First-principles data

With DFT-HSE06, we obtain for Sr2NF in No. 166 a calculated smallest direct gap of 2.69 eV.
Calculations on Sc2NbVN4 in P-6m2 with DFT-HSE06 yield a calculated smallest direct gap of 0.53 eV.
Calculations on Pb2CuIn3Se7 in No. 8 with DFT-HSE06 yield a calculated smallest direct gap of 1.42 eV.
Calculations on BaPt2O4 in No. 62 with DFT-r2SCAN yield a calculated smallest direct gap of 1.73 eV.
In the lab, Bi2MoO6 (orthorhombic, Pca21) shows a band gap of 2.74 eV (powder, UV-vis diffuse reflectance). With DFT-HSE06, we obtain for Bi2MoO6 in No. 41 a calculated smallest direct gap of 3.21 eV and a calculated E_g^SOC of 3.18 eV.
Calculations on NaSbP2S6 in No. 4 with DFT-HSE06 yield a calculated smallest direct gap of 3.03 eV and a calculated E_g^SOC of 2.85 eV.
With DFT-HSE06, we obtain for RbNbS3 in No. 36 a calculated smallest direct gap of 0.91 eV.
Calculations on Li10AuN3 in No. 187 with DFT-HSE06 yield a calculated smallest direct gap of 0.92 eV.
Calculations on half-Heusler ZrRhBi with DFT-HSE06 yield a calculated smallest direct gap of 1.72 eV.
With DFT-HSE06, we obtain for K2MgGeCl6 in No. 225 a calculated smallest direct gap of 4.39 eV.
Calculations on antiperovskite K3OBr with DFT-HSE06 yield a calculated smallest direct gap of 2.20 eV.
Calculations on NaCuThTeS2 in No. 63 with DFT-HSE06 yield a calculated smallest direct gap of 1.98 eV.
Calculations on alpha-CsPbI3 with DFT-HSE06 yield a calculated smallest direct gap of 1.89 eV.
Calculations on WSBr4 in No. 79 with DFT-HSE06 yield a calculated smallest direct gap of 2.31 eV.
Calculations on K2TeO3 in No. 146 with r2SCAN+rVV10 yield a calculated smallest direct gap of 4.31 eV.
Calculations on KAl(CN2)2 in No. 142 with DFT-HSE06 yield a calculated smallest direct gap of 5.49 eV.